First-principles data

An ultrathin sheet of ZnBi₂Te₄ (space group R3̄m) (1-layer-thick film) was studied in HSE06 hybrid DFT, where its calculated band-gap energy equals 0.97 eV.

A sheet of In2TeSe (space group P63mc) (1 layer) was studied in DFT-LDA, where its calculated band-gap energy equals 1.02 eV.

The (11-20) surface of Zn2SSe (space group R3m) (3.9 Å film) was studied in HSE06@PBE, where its calculated band-gap energy equals 3.71 eV.

BiSbSe₂Te (space group R3m) was studied in PBE0@PBE, where its calculated band-gap energy equals 1.16 eV. As measured, BiSbSe2Te (alloy, R-3m) has a band gap of 0.16 eV (300 K, onset of infrared transmittance).

a PdNiSi₂(110) slab (space group Pmm2) (film 11.4 angstroms in thickness) was studied in r2SCAN meta-GGA, where its calculated band-gap energy equals 0.00 eV.

a Mo(111) slab (film 8.1 angstroms in thickness) was studied in BLYP, where its calculated band-gap energy equals 0.00 eV. Experimentally, bulk Mo (Im-3m) has a band gap of 0 eV (a metal, no gap).

An ultrathin sheet of MoSeTe (space group P3̄m1) (1-layer-thick film) was studied in HSE06@PBE, where its calculated band-gap energy equals 1.82 eV.

InAlPAs (space group R3m) was studied in PBEsol+D3, where its calculated band-gap energy equals 0.71 eV.

Within PBE0@PBE, a GeSi₅(112̄0) slab (space group P3m1) (film thickness: 5.9 Å, termination: H) is found to have a calculated band-gap energy of 2.82 eV.

TaNbN (space group P31m) was studied in r2SCAN meta-GGA, where its calculated band-gap energy equals 0.00 eV.

K₃TlCl₄ (space group Pm3̄m) was studied in DFT (PBE), where its calculated band-gap energy equals 3.45 eV.

an Al₃PAs₂(112̄0) slab (space group P3m1) (film 9.9 angstroms in thickness) was studied in HSE03, where its calculated band-gap energy equals 1.28 eV.

As₂O₃ (space group P2₁/c) was studied in DFT-LDA, where its calculated band-gap energy equals 3.27 eV. Experiment gives As2O3 (phase not stated) a band gap of 4.0 eV.

Within DFT (PBE), an ordered Sn₀.₅Ge₀.₅(0001) slab (space group P6̄m2) (film thickness: 21.1 Å, termination: H) is found to have a calculated band-gap energy of 0.00 eV.

an α-Sn(311) slab (film thickness: 10.0 Å, termination: H) was studied in PBEsol+D3(BJ), where its calculated band-gap energy equals 0.44 eV. Experiment gives bulk Sn (α, Fd-3m) a band gap of 0.0 eV (300 K).

Hf₂ZrS₃Se₃ (space group Cm) was studied in vdW-DF-C09, where its calculated band-gap energy equals 0.43 eV.